Compound  Space group  System  Method  Remark  Calculated direct band gap [eV]  experiment
SnSi3C4  P-43m  -2.4% axial strain in the [111] direction  GFN1-xTB (tight binding)  -  1.954  -
rock-salt SrS  -  (110) biaxial strain, ε = +3.6%  GW (G0W0 from PBE)  -  4.546  unstrained SrS (NaCl structure, Fm-3m): smallest direct gap = 4.83 eV (2 K, at X)
Na6SbBi  P-6m2  keeping the Na6AsBi lattice  revPBE  -  0.235  -
Zn4TeSe3  P-43m  under 2 GPa  r2SCAN+D3(BJ)  -  1.742  -
WMoS4  -  atomically thin sheet  r2SCAN  doubtful: the gap is so narrow that the bands may be crossed or inverted  0.051  -
GaN  -  atomically thin sheet  revPBE+D3  -  2.694  -
ZnO  F-43m  -  GW (G0W0 from PBE)  -  1.969  band gap = 3.27 eV (zinc blende)
Mg2CdO3  Immm  (001) biaxial strain, ε = +3%  optB88-vdW  -  2.101  -
Sn2SSe3  P3m1  -  HSE06  -  1.464  -
Na2NiO2  Immm  +2% axial strain in the [100] direction  B3LYP  -  3.897  -
LaTiTaO6  Pna21  -  PBE  -  3.014  -
MgZn6O7  Cm  (001) biaxial strain, ε = +1.5%  PBE0@PBE  -  3.261  -
Mg3Cd4HgSe8  Pm  -  HSE06@PBE  -  1.779  -
InGa2P3  P3m1  -  HSE06@PBE  -  1.823  -
InGaSeTe  R3m  +1.5% biaxial strain in the (0001) plane  PBE+D3(BJ)  -  0.250  -
MgGe2HfO5  P3m1  -  HSEsol  -  1.990  -
Ba2SnZrO6  P4/mmm  -  LDA  -  2.511  BaZr0.5Sn0.5O3 (alloy, Pm-3m): band gap = 4.2 eV (UV-vis diffuse reflectance at room temperature)
Si2CGe  I-42d  (001) biaxial strain, ε = -1%  LDA  -  0.548  -
Na4LiBr5  I4/mmm  +1% axial strain in the [001] direction  PBE  -  4.061  -
GeSiO4  P2_1  keeping the SnSiO4 lattice  HSE06@PBE  -  5.808  -
Sr2HfZrO6  P4/mmm  keeping the Ba2HfZrO6 lattice  HSE03  -  5.062  -
SnSSe  Cm  (001) biaxial strain, ε = +1%  r2SCAN+rVV10  -  1.091  -
4H-SnS2  -  -  LAK  -  2.077  SnS2 (CdI2 type (C6), P-3m1): smallest direct gap = 2.88 eV (direct transition, optical absorption)
GeSi4  Cm  (100) biaxial strain, ε = +1%  r2SCAN  -  1.157  -